First-principles data

Task: estimate the HSE06@PBE result for the (010) face of CdAs [Pbca] (d_slab = 11.7 Å).
Answer: computed direct gap Eg,dir 1.071 eV

Task: estimate the r²SCAN result for the (100) surface of ZnSiO3 [C2/m] (11.8 Å film).
Answer: computed direct gap Eg,dir 2.019 eV

Q: What does HSE06+D3(BJ) give for the (11-20) surface of SrCaO2 [P-6m2] (5.1 Å film)?
A: The computed direct gap Eg,dir is 1.772 eV.

Task: estimate the r2SCAN+rVV10 result for zirconium silicate [I4_1/amd].
Answer: computed direct gap Eg,dir 5.456 eV

Q: What does HSE06+D3(BJ) give for B2AlAsSb2 [P3m1]?
A: The computed direct gap Eg,dir is 2.033 eV.

Q: What does PBEsol give for Ga2S2Se [Cc]?
A: The computed direct gap Eg,dir is 1.086 eV.

Task: estimate the r²SCAN result for rock salt silver bromide.
Answer: computed direct gap Eg,dir 3.095 eV
When AgBr (phase not stated) is measured, the smallest direct gap is 4.44 eV (4.2 K, exciton peak plus binding energy, optical absorption).

Q: What does r²SCAN give for Hf2ZrS6 [C2/m]?
A: The computed direct gap Eg,dir is 1.292 eV.

Task: estimate the vdW-DF-cx result for a sheet of In2ClBr [Amm2] (1 layer).
Answer: computed direct gap Eg,dir 2.547 eV

Q: What does PBEsol give for the (010) face of CsNC [Amm2] (d_slab = 8.6 Å)?
A: The computed direct gap Eg,dir is 4.756 eV.

Q: What does HSEsol give for the (11-20) face of ordered PbSe0.5Te0.5 [R-3m] (d_slab = 4.5 Å)?
A: The computed direct gap Eg,dir is 1.944 eV.
Measurements on bulk PbSe0.5Te0.5 (alloy, Fm-3m) find a band gap of 0.3 eV (300 K, optical gap).

Q: What does PBE0@PBE give for the (100) face of KLaPdO3 [C2/m] (d_slab = 6.5 Å)?
A: The computed direct gap Eg,dir is 3.037 eV.

Task: estimate the HSE06@PBE result for the (10-10) face of wurtzite zinc selenide (d_slab = 3.4 Å).
Answer: computed direct gap Eg,dir 3.297 eV
Experiment gives bulk ZnSe (wurtzite, P63mc) a band gap of 2.8 eV (300 K, direct).

Q: What does LDA (VWN) give for an ultrathin sheet of beta-zirconium nitride chloride (1-layer)?
A: The computed direct gap Eg,dir is 2.077 eV.
As measured, bulk ZrNCl (R-3m) has a smallest direct gap of 3.4 eV (at an unstated temperature, by optical absorption).

Q: What does PBE give for the (010) face of M'-yttrium tantalate [P2/c] (d_slab = 16.3 Å)?
A: The computed direct gap Eg,dir is 4.221 eV.
In experiments on bulk YTaO4 (C2/c), the band gap is 5.0 eV (transmittance).

Task: estimate the LDA result for an ultrathin sheet of SnBiSbTe4 [R3m] (number of layers: 2).
Answer: computed direct gap Eg,dir 0.348 eV

Q: What does HSE06@PBE give for the (110) face of silica [C222_1] (d_slab = 13.2 Å)?
A: The computed direct gap Eg,dir is 3.714 eV.
In the lab, bulk SiO2 (P42/mnm) shows an optical gap of 8.75 eV (single crystal, 290 K, optical absorption threshold).

Task: estimate the HSE06@PBE result for an ultrathin sheet of portlandite CaH2O2 (number of layers: 3).
Answer: computed direct gap Eg,dir 5.366 eV

Q: What does PBE give for the (11-20) surface of GaInAsSb [P3m1] (8.6 Å film)?
A: The computed direct gap Eg,dir is 1.222 eV.

Task: estimate the r²SCAN result for the (11-20) surface of Li2SnN2 [P-3m1] (4.9 Å film).
Answer: computed direct gap Eg,dir 0.769 eV

Task: estimate the PBE0@PBE result for the (010) face of ordered AlP0.5As0.5 [Cm] (d_slab = 17.9 Å).
Answer: computed direct gap Eg,dir 2.823 eV

Task: estimate the WC result for the (11-20) face of CaBe2As2 [P-3m1] (d_slab = 3.9 Å).
Answer: computed direct gap Eg,dir 2.338 eV

Q: What does PBE+D3 give for BiSbSe3 [Cm]?
A: The computed direct gap Eg,dir is 0.248 eV.

Q: What does HSE06@PBE give for the (010) face of ordered Mg0.5Zn0.5O [Cm] (d_slab = 4.9 Å)?
A: The computed direct gap Eg,dir is 3.882 eV.
Experimentally, Mg0.5Zn0.5O (alloy, P63mc) has a band gap of 4.5 eV (film).

Task: estimate the PBE0@PBE result for the (10-10) surface of wurtzite ZnTe [P63mc] (14.8 Å film).
Answer: computed direct gap Eg,dir 3.183 eV
In the lab, ZnTe (P63mc) shows a band gap of 2.3 eV (nanostructure, micro-photoluminescence of single nanowires at room temperature).

Q: What does HSE06@PBE give for YCl3 [C2/m]?
A: The computed direct gap Eg,dir is 6.197 eV.

Q: What does LDA give for HfZrS4 [C2/m]?
A: The computed direct gap Eg,dir is 0.796 eV.

Q: What does HSE06 give for the (010) face of SnGeSb2Te5 [Cm] (d_slab = 6.1 Å)?
A: The computed direct gap Eg,dir is 0.772 eV.

Task: estimate the PBE result for the (110) face of galena (lead sulfide) (d_slab = 12.5 Å).
Answer: computed direct gap Eg,dir 1.026 eV
Experimentally, bulk PbS (rocksalt, Fm-3m) has a smallest direct gap of 0.41 eV (300 K).

Task: estimate the HSE06@PBE result for an ultrathin sheet of gallium telluride [R3m] (number of layers: 2).
Answer: computed direct gap Eg,dir 1.891 eV
Measurements on GaTe (P63/mmc) find a smallest direct gap of 1.45 eV (film, optical transmission).

Q: What does RPBE give for ordered Ge0.25Si0.75 [P2_1/m]?
A: The computed direct gap Eg,dir is 0.366 eV.

Q: What does PBE0@PBE give for the (100) face of α-potassium bifluoride (d_slab = 14.0 Å)?
A: The computed direct gap Eg,dir is 9.777 eV.